ZrTi3O8 (C222) / MACE-MPA-0 (machine-learned potential) / volume: 13 Å³ per atom
La2SO6 (C2/c) / MACE-MPA-0 (machine-learned potential) / volume: 14 Å³ per atom
CoAg (P-6m2) / DFT-PBEsol / volume: 14 Å³ per atom
PbGeTi2O6 (I4mm) / vdW-DF / volume: 15 Å³ per atom
TiBi2AlO6 (R-3) / DFT-PBEsol / volume: 11 Å³ per atom
NaCoO2 (Pmmn) / PET-OMat-S (machine-learned potential) (remark: doubtful: it relaxed to a cell whose proportions differ from the given one's by over 8%) / volume: 11 Å³ per atom
PtNiSi2 (Pmn21) / DFT (LDA) / volume: 13 Å³ per atom
ScInN2 (P4/mmm) / r²SCAN+rVV10 / volume: 12 Å³ per atom
CdAl2 (Immm) / RPBE (remark: doubtful: it relaxed to a cell whose proportions differ from the given one's by over 8%) / volume: 20 Å³ per atom
InGaN2 (Cm) / GFN1-xTB (tight binding) / volume: 15 Å³ per atom
rhombohedral Bi2Te3 / r²SCAN+D3(BJ) / volume: 35 Å³ per atom [measured: volume 33.95 Å³/atom (diffraction)]
Ga3Al2AsSb4 (Imm2) / DFT-r2SCAN / volume: 28 Å³ per atom
Ta2NbAsC2 (Pm) / DFT-r2SCAN / volume: 14 Å³ per atom
HfTiGe2Si2 (F222) / PET-MAD-S 1.6 (machine-learned potential) / volume: 16 Å³ per atom
NaLaO2 (I41/amd) / CHGNet 0.3.0 (machine-learned potential) / volume: 17 Å³ per atom
cubic perovskite BaTiO3 / DFT-PBE / volume: 13 Å³ per atom [measured: volume 12.86 Å³/atom (diffraction)]